Calculated properties

Within HSE06 hybrid DFT, HgPtW (P4/nmm) (at the lattice parameters of WPtAg) (remark: without LO-TO splitting) is found to have a top zone-centre optical mode of 239 cm⁻¹.
Within CHGNet 0.3.0 (machine-learned potential), WPt5 (P-62m) (at 4.5 GPa) (remark: without LO-TO splitting) is found to have a top zone-centre optical mode of 148 cm⁻¹.
AlBN2 (Pmc21) (ε_biax = -3.6% in the (100) plane) was studied in r2SCAN meta-GGA (remark: without LO-TO splitting), where its top zone-centre optical mode equals 1101 cm⁻¹.
Within r2SCAN meta-GGA, HfLiNO (Pmmn) (remark: doubtful: two programs disagree under PBEsol; without LO-TO splitting) is found to have a top zone-centre optical mode of 633 cm⁻¹.
Within GGA-PBEsol, ordered Sn0.25Ge0.5Si0.25S2 (P-4) (remark: without LO-TO splitting) is found to have a top zone-centre optical mode of 528 cm⁻¹.
BiSbAlS4Br (Cm) was studied in SevenNet-l3i5+D3(BJ) (machine-learned potential) (remark: without LO-TO splitting), where its top zone-centre optical mode equals 336 cm⁻¹.
Within HSE06+D3(BJ), ordered AlSeBr0.25Cl0.25I0.5 (P1) (at the lattice parameters of Al4Te4BrClI2) (remark: without LO-TO splitting) is found to have a top zone-centre optical mode of 542 cm⁻¹.
Within PET-MAD-S 1.6 (machine-learned potential), Sr6Ca2N4Se (R3m) (+1.6% biaxial strain in the (0001) plane, other dimensions held) (remark: without LO-TO splitting) is found to have a top zone-centre optical mode of 413 cm⁻¹.
Within MACE-MPA-0 (machine-learned potential), TlAg2BSe4 (I-4) (remark: without LO-TO splitting) is found to have a top zone-centre optical mode of 481 cm⁻¹.
Within HSE06 hybrid DFT, Ta2V3W (R-3m) (remark: without LO-TO splitting) is found to have a top zone-centre optical mode of 389 cm⁻¹.
Within DFT-LDA, TiLiNO (P-6m2) (remark: without LO-TO splitting) is found to have a top zone-centre optical mode of 647 cm⁻¹.
Within MACE-MPA-0 (machine-learned potential), RuPtAl2 (P4/mmm) (remark: without LO-TO splitting) is found to have a top zone-centre optical mode of 302 cm⁻¹.
Within GGA-PBEsol, LaCa4B3O10 (Cm) (5 GPa) (remark: without LO-TO splitting) is found to have a top zone-centre optical mode of 1350 cm⁻¹.
Within r2SCAN meta-GGA, Au2HgSnSeTe3 (Cm) (remark: doubtful: this method may have relaxed the cell to another structure than the given one; without LO-TO splitting) is found to have a top zone-centre optical mode of 207 cm⁻¹.
Within GGA-PBEsol, NiGe (P4/nmm) (-4.5% biaxial strain in the (110) plane, other dimensions held) (remark: without LO-TO splitting) is found to have a top zone-centre optical mode of 366 cm⁻¹.
Experiment gives unstrained Ca2CuO3 (Immm) a highest zone-centre phonon of 670 cm⁻¹ (powder, FTIR transmission). dicalcium cuprate (Immm) (ε_biax = +1% in the (100) plane) was studied in HSE06 hybrid DFT (remark: without LO-TO splitting), where its top zone-centre optical mode equals 614 cm⁻¹.
Ca2Zn3Al (Cm) was studied in PET-OMAD-S (machine-learned potential) (remark: without LO-TO splitting), where its top zone-centre optical mode equals 273 cm⁻¹.
Pb2TeBr2 (R-3m) (on the lattice of Pb2TeI2) was studied in optB88-vdW (remark: without LO-TO splitting), where its top zone-centre optical mode equals 115 cm⁻¹.
ordered LiCl0.5Br0.5 (P-4m2) (0.5 GPa) was studied in GGA-PBEsol (remark: without LO-TO splitting), where its top zone-centre optical mode equals 390 cm⁻¹.
Within r2SCAN+D4, BaHBrCl (Pm) (+1% biaxial strain in the (001) plane) (remark: without LO-TO splitting) is found to have a top zone-centre optical mode of 4345 cm⁻¹.
Sc2GeSe (R-3m) (strained +3.38% in shear between [0001] and [1-100]) was studied in SevenNet-l3i5 (machine-learned potential) (remark: without LO-TO splitting), where its top zone-centre optical mode equals 200 cm⁻¹.
SiGe7 (P-4m2) was studied in PET-MAD-S 1.6 (machine-learned potential) (remark: without LO-TO splitting), where its top zone-centre optical mode equals 383 cm⁻¹.
TiCo2Ge (Fm-3m) was studied in r2SCAN meta-GGA (remark: without LO-TO splitting), where its top zone-centre optical mode equals 267 cm⁻¹.
CdNi6Ta (P4/mmm) (at the lattice parameters of TaNi6In) was studied in r2SCAN meta-GGA (remark: without LO-TO splitting), where its top zone-centre optical mode equals 256 cm⁻¹.
Within PET-MAD-S 1.6 (machine-learned potential), ZnSrBa (P4/mmm) (remark: without LO-TO splitting) is found to have a top zone-centre optical mode of 105 cm⁻¹.
Within MACE-MPA-0 (machine-learned potential), TaNbW2Mo8 (P-1) (-1.2% biaxial strain in the (100) plane) (remark: without LO-TO splitting) is found to have a top zone-centre optical mode of 261 cm⁻¹.
Within r2SCAN+D3(BJ), LaCu2BiO2Se2 (P4mm) (remark: without LO-TO splitting) is found to have a top zone-centre optical mode of 436 cm⁻¹.
YNi4Ge (Cmmm) was studied in HISS (remark: without LO-TO splitting), where its top zone-centre optical mode equals 319 cm⁻¹.
Within PET-OMat-S (machine-learned potential), Sr4GeTeI2 (P2/m) (remark: without LO-TO splitting) is found to have a top zone-centre optical mode of 158 cm⁻¹.
Within SevenNet-0 (machine-learned potential), NiTiGe (P-6m2) (at the lattice parameters of TiIrGe) (remark: without LO-TO splitting) is found to have a top zone-centre optical mode of 150 cm⁻¹.
AlAgPdHf (F-43m) (10 GPa) was studied in SevenNet-0 (machine-learned potential) (remark: without LO-TO splitting), where its top zone-centre optical mode equals 259 cm⁻¹.
Within GGA-PBEsol, rock-salt scandium monosulfide (remark: without LO-TO splitting) is found to have a top zone-centre optical mode of 326 cm⁻¹.